DFT results

BiSbTe [#12], pressurized to 1 GPa by rev-vdW-DF2 (remark: without LO-TO splitting) => highest-frequency Γ mode without LO–TO splitting 132 cm^-1
Au4SiP [#166] by DFT-PBEsol => compression modulus 131 GPa
rhombohedral KNbO3 [R3m] by TASK => calculated smallest direct gap 4.077 eV
CsP3 [#140] by DFT-r2SCAN (remark: without LO-TO splitting) => highest-frequency Γ mode without LO–TO splitting 824 cm^-1
NiCdGa [#38] by PET-OMat-S (machine-learned potential) => Hill shear modulus 37.71 GPa, Hill-averaged Young's modulus 98.66 GPa, ν_VRH 0.308, vL (polycrystal) 4.232 km s⁻¹, aggregate shear-wave velocity VS 2.229 km s⁻¹, Debye temperature derived from elastic moduli 285.4 K
Nb2WB6 [#166] by DFT-r2SCAN => volume 9.1 Å^3/atom
CaAuZn2Si [#107] by HSE12s => electronic DOS in a window of about ±0.2 eV centered on the Fermi energy 0.275 states/eV per atom
Li2GaAlSe4 [I-42m] by DFT-r2SCAN => formation energy -1.14 eV per atom
Hf6SeS5 [P-62m] by DFT-r2SCAN => volume 17.3 Å^3/atom
PtPdGe4 [#123], at the lattice parameters of PtPdSn4 by PET-OMAD-S (machine-learned potential) (remark: without LO-TO splitting) => highest-frequency Γ mode without LO–TO splitting 109 cm^-1
tetragonal zinc diphosphide, -0.75% uniaxial strain parallel to [001] by PET-OMat-S (machine-learned potential) => volume 20.1 Å^3/atom; vs measured: unstrained ZnP2 (P41212): volume = 19.99 Å³/atom (diffraction)
BaSrBi2O2Se3 [#8] by vdW-DF3-opt1 (remark: doubtful) => effective mass of electrons 0.31 mₑ
ScAlRh2 [#225] by DFT-HSE06 => lowest optical phonon frequency at Γ (imaginary shown as negative) 199.3 cm^-1
antiperovskite Ca3SnO [#221], -4.5% strain along the [111] axis, no transverse cell relaxation by DFT-r2SCAN => nearest-neighbor distance averaged over all atoms 2.560 Å, minimum distance from Sn to its nearest neighbors 3.305 Å, maximum first-shell Sn–neighbour separation r_max 3.407 Å
HfZrMoRh [#99] by SCAN (remark: doubtful: it includes the strain energy of another functional's geometry) => formation energy -0.56 eV per atom
ordered GaTe0.125Se0.875 [#156] by PET-MAD-S 1.6+D3(BJ) (machine-learned potential) => Hill shear modulus 18.76 GPa, Hill-averaged Young's modulus 46.91 GPa, C11 94.29 GPa, C12 24.81 GPa, C13 10.36 GPa, C33 36.67 GPa
PtNbSe4 [#10] by MS0 (remark: doubtful: it includes the strain energy of another functional's geometry) => formation energy -0.47 eV per atom
gallium vanadate [#141], pressurized to 6 GPa by HSE06+BSE => binding energy of the lowest Q = 0 exciton 1.082 eV, lowest optically allowed excitonic transition energy 3.625 eV, refractive index n at 589 nm with electron-hole interaction 2.299
molybdenum diphosphide [#12] by vdW-DF (remark: doubtful: it includes the strain energy of another functional's geometry) => formation energy -0.35 eV per atom
Ca2Pt3Sn [#166] by vdW-DF3-opt1 => electronic DOS in a window of about ±0.2 eV centered on the Fermi energy 0.467 states/eV per atom
LaZnIn2 [#123] by DFT-r2SCAN => electronic DOS in a window of about ±0.2 eV centered on the Fermi energy 0.384 states/eV per atom, mean carrier speed at the Fermi energy 7.382 10⁵ m/s, ħω_p (directional average) 4.672 eV, Drude plasma frequency for light polarized in the basal plane 4.767 eV, intraband plasma energy for polarisation parallel to the c axis 4.475 eV, product of resistivity and electron mean free path, averaged over directions 17.55 10⁻¹⁶ Ω m²
Sr3SeTe2 [P-3m1], on the lattice of Ba3SeTe2 by DFT-HSE06 => calculated bandgap energy 2.77 eV
ScAgNiSn [#216] by WC => volume 16.8 Å^3/atom
KNaLiVSe4 [#82] by DFT-r2SCAN => lowest optical phonon frequency at Γ (imaginary shown as negative) 49.62 cm^-1
CsRbCdBe2O4 [#8] by MACE-MPA-0+D3(BJ) (machine-learned potential) => Hill shear modulus 22.97 GPa, Hill-averaged Young's modulus 60.80 GPa, ν_VRH 0.324, vL (polycrystal) 4.069 km s⁻¹, aggregate shear-wave velocity VS 2.077 km s⁻¹, Debye temperature derived from elastic moduli 285.4 K
CdPb2S3 [#71] by DD-RSH-CAM => calculated smallest direct gap 1.752 eV
Tl4SbPBi2 [I-4] by DFT-HSE06 => calculated bandgap energy 0.00 eV
AgGaSe2O8 [#12] by DFT-HSE06 => calculated bandgap energy 3.26 eV
TiPtNiZn [I-4m2], -2.25% uniaxial strain along [100] by vdW-DF-cx => mean carrier speed at the Fermi energy 1.668 10⁵ m/s, strain energy 1.320 meV atom⁻¹, uniaxial stress (tension positive) -1.537 GPa
Zn2HgPI3 [#6] by DFT-PBEsol => mh* (harmonic average over directions) 0.439 mₑ, Hill shear modulus 9.87 GPa, Hill-averaged Young's modulus 25.62 GPa, ν_VRH 0.297, vL (polycrystal) 2.492 km s⁻¹
NaTaN2 [I-42d] by DFT-PBEsol (remark: without LO-TO splitting) => highest-frequency Γ mode without LO–TO splitting 973 cm^-1
Mg2ZnSSe2 [#44] by HLE16 => average ε∞ 3.918, static refractive index n(0) averaged over directions 1.979